Computed values

Cu2ZrP2 (#139) by r²SCAN → volume 14.4 A^3/atom
Ir2NiMg2Si (#63) by r²SCAN → volume 14.5 A^3/atom
Ba2Sr4AlSiO9F (I-4) by r²SCAN → volume 14.9 A^3/atom
Al23O7 (#156) by r²SCAN+rVV10 → volume 13.2 A^3/atom
CdBaO2 (#152) by r²SCAN → volume 19.6 A^3/atom; vs observed: CdBaO2 (Pnma): volume = 16.86 Å³/atom (diffraction)
Al2SbO5F (#62) by r²SCAN → volume 9.9 A^3/atom
CuY3SiSe7 (#173) by r²SCAN → volume 23.1 A^3/atom
Si39P2Se40S39 (#1) by vdW-DF3-opt2 → volume 24.4 A^3/atom